Calculated properties

W2TiMoS8 [P3m1], Bi substituting for Mo, 1 in 4 | BEEF-vdW (remark: doubtful: it includes the strain energy of another functional's geometry) | ΔE_sub: 6.02 eV
Bi3Mg4 [I-43d, No. 220], neutral carbon interstitial defect (C_i), bismuth-rich, 28 atoms/cell | r2SCAN+SOC (remark: doubtful: it includes the strain energy of another functional's geometry) | formation enthalpy: 3.10 eV
ordered Rb0.5K0.5N3 [I422, No. 97] | LDA | m_e*: 1.10 mₑ
marcasite-type N2Ru, ruthenium-site molybdenum (Mo_Ru), site fraction 1/8 | optPBE-vdW | N(E) within ~0.4 eV of E_F: 0.413 states/eV per atom
Cu2CdSnS4 [Pmn21], Hg substituting for Cd, 1 in 4 | r2SCAN+SOC (remark: doubtful: it includes the strain energy of another functional's geometry) | ΔE_sub: 1.09 eV
Pd14ScZn [P4/mmm, No. 123] | r²SCAN | N(E) within ~0.4 eV of E_F: 1.034 states/eV per atom
CaGeSr [P31m, No. 157], strontium-site tantalum (Ta_Sr), site fraction 1/9 | HSE | ΔE_sub: 3.77 eV
Ge4NbW [C2/m, No. 12], (110) surface, 9.3 Å thick | GGA-PBEsol | γ_surf: 1.88 J m⁻²
HfPt12Sc3 [P4/mmm, No. 123], neutral platinum on the scandium site (Pt_Sc) (site 2 of 2), supercell size: 32 atoms, reference: pure elements | r²SCAN | formation enthalpy: 4.97 eV
MgRhY [P-62m, No. 189], (10-10) surface, 6.3 Å thick | HSE | calculated band gap E_g: 0.00 eV
I6Mg2V [P-31m, No. 162], 2D form, number of layers: 2 | r2SCAN+D3(BJ) | CBM depth below vacuum: 3.03 eV
Li2S2SiTe2Zn [C2, No. 5] | WC | mean atomic volume: 22.9 Å3/atom
CdHg3STe3 [Pmm2], Ga substituting for Cd, 1 in 4 | HSE | calculated energy of the lowest unoccupied state relative to the highest occupied state: 0.000 eV
Cu2Ti3 [I4/mmm, No. 139], (110) surface, 4.3 Å thick | r²SCAN | calculated band gap E_g: 0.00 eV
HfZrS3Te [Pm], sheet, 1 layer | r2SCAN+D3(BJ) | CBM depth below vacuum: 4.96 eV
O8U3 [P-62m, No. 189] | mTASK | largest atomic spin magnetic moment: 0.828 μB
D0c AlPt3, aluminum-site chromium (Cr_Al), site fraction 1/8 | r2SCAN+rVV10 | ΔE_sub: 2.06 eV
La2Sc3 [R-3m], (11-20) surface, 6.8 Å film | HSEsol | N(E) within ~0.2 eV of E_F: 0.997 states/eV per atom
Ba2TeH2 [I4/mmm], (101) surface, 12.4 Å film | GGA-PBEsol | γ_surf: 0.54 J m⁻²
Al4Cu [R-3m, No. 166], (10-11) surface, 12.1 Å thick | HSE (remark: doubtful: it includes the strain energy of another functional's geometry) | γ_surf: 1.00 J m⁻²
AgInMgSe3 [Cm, No. 8] | PET-OMat-S+D3(BJ) (machine-learned potential) | lowest zone-center optical phonon frequency (negative if imaginary): 22.95 cm-1
Al2CaPd4Y [P-6m2, No. 187] | r²SCAN | mean atomic volume: 19.1 Å3/atom
CrRu2 [C2/m] | HSE | N(E) within ~0.2 eV of E_F: 0.685 states/eV per atom
Zr8ZnN4 [P-1] | HSE12s | N(E) within ~0.4 eV of E_F: 0.446 states/eV per atom
CaLa2Zn [Immm, No. 71], (001) surface, 12.3 Å thick | r2SCAN+SOC | γ_surf: 0.98 J m⁻²
wolframite-type GaO4Ta, tantalum-site iridium (Ir_Ta), site fraction 1/4 | r2SCAN+rVV10 | calculated maximum bandgap in the neighbourhood of the Fermi energy: 1.795 eV | calculated energy of the lowest unoccupied state relative to the highest occupied state: 0.110 eV [experiment: undoped GaO4Ta (P2/c): band gap 4.61 eV (powder, diffuse reflectance)]
NbS3TeW [Pmm2, No. 25], tungsten-site antimony (Sb_W) (10-fold site), site fraction 1/4 | HSE | N(E) within ~0.4 eV of E_F: 0.270 states/eV per atom
AuCa3Ge2In3 [P-62m, No. 189] | GGA-PBEsol (remark: without LO-TO splitting) | ω_max(Γ): 202 cm-1
As4GaIn4P [Cm, No. 8], (010) surface, 8.4 Å thick | r2SCAN+rVV10 | γ_surf: 0.71 J m⁻²
Al6CuIr [P4/mmm, No. 123], copper-site manganese (Mn_Cu), site fraction 1/4 | r²SCAN | N(E) within ~0.4 eV of E_F: 0.367 states/eV per atom | spin polarisation of the electronic states near the Fermi level: 3.40 % | largest atomic spin magnetic moment: 3.118 μB
Sc5Se5Te [P-1, No. 2] | GGA-PBEsol | N(E) within ~0.4 eV of E_F: 0.469 states/eV per atom
KLaNaNbO5 [P4/nmm, No. 129] | MS0 (remark: doubtful: it includes the strain energy of another functional's geometry) | enthalpy of formation: -2.91 eV atom⁻¹